Computed values

DFT-PBE run on copper, (001)-cut slab, about 11 Å thick, with Au for the outermost Cu finished: work function = 5.14 eV
revPBE+D3(BJ) run on indium (space group P6₃/mmc), (101̄0) surface plane, 11.6 Å film finished: work function = 3.70 eV [expt.: In (tetragonal, In type, I4/mmm): work function 4.08 eV]
DFT-r2SCAN run on Ti₄CN₃ (space group C2/m), (010) surface plane, 7.5 Å film finished: work function = 3.25 eV
PBE+rVV10L run on TiSi2-type titanium digermanide, (100) surface plane, 5.0 Å film finished: work function = 4.02 eV
DFT-PBEsol run on Au, (111) film, about 12 Å thick, with Ni for the outermost Au finished: work function = 4.87 eV
DFT (LDA) run on Ti3Pb, (0001) film, about 10 Å thick (remark: doubtful: the cells may be in different spin or electronic states, so their differences needn't come from the stated change) finished: work function = 4.48 eV
DFT-PBEsol run on NbTiCN (space group R3m), (112̄0) surface plane, 4.6 Å film finished: work function = 3.85 eV
DFT-r2SCAN run on Ti₄C₃N (space group R3̄m), (112̄0) surface plane, 7.6 Å film finished: work function = 3.86 eV
PW91 run on Sb2Te3, Br substituting for Te (6-fold site) in a sheet, 16.7% Br finished: work function = 3.85 eV
vdW-DF-cx run on Al₃AuLa (space group I4mm), (100) surface plane, 8.7 Å film finished: work function = 3.78 eV
BLYP run on NiAs-type chromium(II) selenide, (101̄0) surface plane, 13.1 Å film (remark: not the ground state) finished: work function = 4.24 eV
DFT (LDA) run on WNbCN (space group P3m1), (112̄0) surface plane, 4.4 Å film finished: work function = 4.02 eV
rev-vdW-DF2 run on carbon (space group R3̄m), isolated sheet, 3 layers (remark: doubtful) finished: work function = 4.44 eV [expt.: C (graphene, P63/mmc): work function 4.6 eV (monolayer)]
DFT-PBEsol run on γ-molybdenum monocarbide, (112̄0) surface plane, 7.2 Å film finished: work function = 4.30 eV [expt.: MoC (phase not stated): work function 3.8 eV]
DFT-PBEsol run on W₃GeSi₅ (space group Fmm2), (010) surface plane, 6.8 Å film finished: work function = 4.42 eV
PBE+D3(BJ) run on CuAl (space group Pmmn), (001) surface plane, 5.2 Å film finished: work function = 3.77 eV
DFT-PBE run on ScNbPS2 (space group R3m), sheet, 2 layers (remark: doubtful) finished: work function = 6.41 eV
DFT-PBE run on bcc iron, (001) surface plane, 9.9 Å film finished: work function = 3.87 eV [expt.: work function 4.67 eV ((001) face)]
DFT-PBEsol run on Zr₅CN₄ (space group C2/m), (100) surface plane, 14.0 Å film finished: work function = 3.73 eV
DFT-PBEsol run on Sn₂InPd (space group P3̄m1), (112̄0) surface plane, 4.5 Å film finished: work function = 4.43 eV
vdW-DF-C09 run on NiCoAs₂ (space group P3̄m1), (112̄0) surface plane, 5.4 Å film finished: work function = 4.82 eV
DFT-PBEsol run on Ti2SiGe, (010) film, about 7 Å thick (on the ordered crystal's own axes), with Pd for the outermost Ge finished: work function = 4.08 eV
DFT-PBE run on NiCo₂Si₆ (space group P3̄m1), (112̄0) surface plane, 7.6 Å film finished: work function = 4.97 eV
DFT-PBEsol run on RuNiAgAl2 (space group I4mm), (110) surface, 8.4 Å film finished: work function = 4.77 eV
DFT-PBEsol run on fcc nickel, (110) surface plane, 4.9 Å film finished: work function = 4.57 eV [expt.: work function 5.04 eV (fcc, single crystal, (110) face, photoemission)]
DFT-PBE run on WC-type tungsten mononitride, (112̄0) surface plane, 7.2 Å film finished: work function = 4.53 eV [expt.: WN (phase not stated): work function 5 eV (capacitor top electrode material)]
DFT-r2SCAN run on chromium monosilicide (space group P2₁3), (001) surface plane, 9.1 Å film (remark: doubtful) finished: work function = 4.43 eV [expt.: CrSi (P213): work function 3.47 eV (298 K)]
DFT-PBEsol run on CuIr (space group P4/mmm), (110) surface plane, 7.5 Å film finished: work function = 5.28 eV
r²SCAN+rVV10 run on fluorite-type cobalt disilicide (space group Fm3̄m), (111) surface plane, 18.4 Å film finished: work function = 5.30 eV [expt.: CoSi2 (Fm-3m): work function 4.77 eV (photoemission in ultrahigh vacuum)]
rev-vdW-DF2 run on B2 CoHf (space group Pm3̄m), (110) surface plane, 8.8 Å film (remark: not the ground state) finished: work function = 4.16 eV
BLYP run on Mo₂Ta₃ (space group Fmmm), (010) surface plane, 4.6 Å film finished: work function = 3.85 eV
rev-vdW-DF2 run on iron(II) selenide (space group P4/nmm), isolated sheet, 3 layers (remark: doubtful) finished: work function = 4.58 eV [expt.: FeSe (P4/nmm): work function 5.05 eV (on the (001) face, by laser photoemission, on a cleaved crystal)]